DFT results

Zr4Ge3As4Te in Pmm2, No. 25
functional: r2SCAN
formation energy per atom: -0.86 eV per atom

LuPt in Pm-3m
functional: r2SCAN
formation energy per atom: -1.33 eV per atom
expt.: LuPt (Pnma): formation enthalpy = -236.8 kJ/mol, or -1.227 eV/atom (298 K, high temperature calorimetry)

Ba2CO4 in Pnma, No. 62
functional: r2SCAN
formation energy per atom: -2.49 eV per atom

Rb2HI in R-3m, No. 166
functional: r²SCAN+rVV10
formation energy per atom: -0.95 eV per atom

Rh2Ir2Cu in R-3m, No. 166
functional: r2SCAN
formation energy per atom: 0.01 eV per atom

Cu2Mg10Zn13Te24 in Pm, No. 6
functional: r2SCAN
formation energy per atom: -0.70 eV per atom

Cu10Sb3 in P6_3/m, No. 176
functional: r2SCAN
formation energy per atom: 0.09 eV per atom

NiTc2O8 in C2/m, No. 12
functional: r²SCAN+U+rVV10
formation energy per atom: -1.49 eV per atom

Cs2Cd6S7 in P-42_1m, No. 113
functional: r²SCAN+rVV10
formation energy per atom: -0.94 eV per atom

FeAl7Ta16O48 in Cmmm, No. 65
functional: r2SCAN
formation energy per atom: -3.02 eV per atom

Re7MnB16 in P-6m2, No. 187
functional: r2SCAN
formation energy per atom: -0.43 eV per atom

KNaInAlF6 in F-43m, No. 216
functional: r²SCAN+rVV10
formation energy per atom: -3.20 eV per atom

Re6C2N in Cmcm, No. 63
functional: r2SCAN
formation energy per atom: -0.09 eV per atom

TlNbV2O8 in Pbcm, No. 57
functional: r2SCAN
formation energy per atom: -2.43 eV per atom

CsNb3O8 in Pmmn, No. 59
functional: HSE06
formation energy per atom: -2.71 eV per atom

Nb4Ge4Sb3Te in P4mm, No. 99
functional: r2SCAN
formation energy per atom: -0.35 eV per atom

PtGe in Cmc2_1, No. 36
functional: r2SCAN
formation energy per atom: -0.44 eV per atom
expt.: PtGe (Pnma): formation enthalpy = -90.79 kJ/mol (direct synthesis calorimetry)

BiNi2O4 in Fd-3m, No. 227
functional: r2SCAN
formation energy per atom: -1.10 eV per atom

Heusler LiNi2Ge, non-spin-polarized
functional: r2SCAN
formation energy per atom: -0.33 eV per atom

Li18CaMg2Hf6Zr6N24 in P-3m1, No. 164
functional: r2SCAN
formation energy per atom: -1.41 eV per atom

Y2Te3 in C2/m
functional: r²SCAN+rVV10
formation energy per atom: -1.60 eV per atom

PbUO4 in Pbcm, No. 57
functional: r2SCAN
formation energy per atom: -2.67 eV per atom

Sc17SnSe18S18 in P-1
functional: r2SCAN
formation energy per atom: -1.62 eV per atom

Ba2SrZrW2O5N4 in Cc, No. 9
functional: r²SCAN+rVV10
formation energy per atom: -2.24 eV per atom

MgZr2N3 in Pnma, No. 62
functional: r2SCAN
formation energy per atom: -1.74 eV per atom

K4W3O10 in I4/mmm, No. 139
functional: r2SCAN
formation energy per atom: -2.33 eV per atom

MgZnAl4O8 in Pmma, No. 51
functional: r2SCAN
formation energy per atom: -3.08 eV per atom

NbSi2 in Ccce, No. 68
functional: PBEsol
formation energy per atom: -0.65 eV per atom
expt.: NbSi2 (P6222): formation enthalpy = -138 kJ/mol, or -0.477 eV/atom (298 K)

Zn2SnSiN4 in Pmn21
functional: r2SCAN
formation energy per atom: -0.51 eV per atom

MoGaAl in Cmcm, No. 63
functional: r2SCAN
formation energy per atom: -0.25 eV per atom

CoPd5Te4 in C2, No. 5
functional: r2SCAN
formation energy per atom: -0.30 eV per atom

Cd2Zn2PSeSBr in P2221
functional: r2SCAN
formation energy per atom: -0.67 eV per atom